{"formula": "orthorhombic TiSiO4 (titanium orthosilicate)", "sg": "Imm2", "case": "(110) facet, 14.6 Å slab", "xc": "HSE06", "calculated energy band gap [eV]": 2.0}
{"formula": "orthorhombic Si2N2O (disilicon dinitride oxide)", "sg": "Cmc21", "case": "(010) facet, 11.1 Å slab", "xc": "PBE", "calculated energy band gap [eV]": 3.1}
{"formula": "wurtzite InP", "sg": "P63mc", "case": "(10-10) surface, 7.1 Å film", "xc": "HSE06@PBE", "calculated energy band gap [eV]": 1.9, "measured": "InP (P63mc): band gap = 1.42 eV (nanostructure, 300 K, photoluminescence)"}
{"formula": "trigonal SiC (silicon carbide)", "sg": "P3m1", "case": "(11-20) facet, 7.7 Å slab", "xc": "HSE06", "remark": "doubtful: the step to a band edge, which was taken from another method's bands, may not hold here", "calculated energy band gap [eV]": 0.0, "measured": "bulk SiC (6H): band gap = 3.0 eV (approximate value)"}